Calculated properties

compound, symmetry, case, expt., theory, remark, result
MgZnHf2O6, R3, -, -, r2SCAN, without LO-TO splitting, highest optical phonon frequency at Γ 672 cm-1
trigonal AsAlN2, P3m1, -, -, optB88-vdW, -, atomic volume 14.1 Å3/atom
trigonal ScBP2, P-3m1, -, -, PBE+D3(BJ), -, atomic volume 13.8 Å3/atom
orthorhombic VMoTiN3, Imm2, at a pressure of 9 GPa, -, PBEsol, -, electronic density of states near the Fermi level (within about 0.2 eV) 0.614 states/eV per atom
tetragonal Al2TlCAs, P4mm, -, -, LDA, doubtful, electronic density of states near the Fermi level (within about 0.2 eV) 0.141 states/eV per atom
rhombohedral Zr3HfC3N, R3m, under biaxial strain of +2.4% in the (0001) plane, -, AM05, -, electronic density of states near the Fermi level (within about 0.2 eV) 0.155 states/eV per atom
rhombohedral Bi2Sc2Te3, R-3m, -, -, LDA, -, electronic density of states near the Fermi level (within about 0.2 eV) 1.052 states/eV per atom
rhombohedral SnGeSb4Te8, R-3m, +0.8% uniaxial deformation along [11-20], -, rVV10, -, atomic volume 33.4 Å3/atom
orthorhombic titanium orthosilicate, Cmmm, at a pressure of 5 GPa, -, PBEsol, -, atomic volume 8.9 Å3/atom
Ge4SSeTe2, -, "sheet, +1% biaxial strain in its plane", -, PBE, -, CBM effective mass 0.20 m_0
orthorhombic NbW2TiSi4, Pmm2, +2% uniaxial deformation along [010], -, PBEsol, -, atomic volume 14.8 Å3/atom
hexagonal tungsten disulphide, P63/mmc, -, "WS2 (3R, R3m): electronic permittivity 6.8 (along c, from reflectance at 0.83 um, at liquid-nitrogen temperature)", PBE+D3(BJ), -, lowest Γ-point phonon frequency excluding acoustic modes (imaginary reported as negative) 29.22 cm-1; mean high-frequency relative permittivity 11.63
hexagonal TaTiS2Te2, P-6m2, at a pressure of 1 GPa, -, r2SCAN+rVV10, -, electronic density of states near the Fermi level (within about 0.2 eV) 0.708 states/eV per atom
GeTi3O8, C2, -, -, PW91, -, calculated band gap E_g 3.41 eV
monoclinic GaAlAs2, Cm, "Cm chemical order, 56% hetero-pairs", -, PBEsol+D3(BJ), doubtful: it includes the strain energy of another functional's geometry, relative energy taking the Cm atomic ordering with 44% unlike-species pairs as zero 0.562 meV/atom
AlB2N3, Cmcm, at 2 GPa, -, rev-vdW-DF2, -, maximum first-shell Al–neighbour separation r_max 1.818 Å; volume change -4.934 %
rhombohedral HgPSe2, R-3m, -, -, PBEsol, -, electronic density of states near the Fermi level (within about 0.2 eV) 0.506 states/eV per atom; average Fermi velocity 6.571 10⁵ m/s
TaNbRu5Co, Immm, +3% uniaxial strain along [100], -, MACE-MPA-0 (machine-learned potential), -, atomic volume 14.7 Å3/atom
monoclinic In7P4As3, Cm, -, -, PET-MAD-S 1.6 (machine-learned potential), -, lowest Γ-point phonon frequency excluding acoustic modes (imaginary reported as negative) 47.34 cm-1
rock-salt calcium sulphide, Fm-3m, under biaxial strain of -1.5% in the (001) plane, unstrained CaS (Fm-3m): volume 23.03 Å³/atom (diffraction), PBE+D3, -, atomic volume 22.4 Å3/atom
Sr4RhTaO8, C2/m, -, -, r2SCANh, -, calculated lowest direct band-gap energy E_dir 2.402 eV
trigonal CrZrN2, P-3m1, -, -, MACE-MPA-0 (machine-learned potential), not the ground state, K_0 189 GPa
orthorhombic Al3GaAs4, Amm2, -, -, PBEsol, -, lattice parameter along the a axis 4.014 Å; b-axis length 8.022 Å; length of lattice vector c 11.33 Å; density ρ 4.100 g/cm^3; mean nearest-neighbour distance 2.455 Å; minimum distance from Ga to its nearest neighbors 2.457 Å
rhombohedral Pb2ZnPdO6, R3, -, -, PBE, -, E_f -0.85 eV atom⁻¹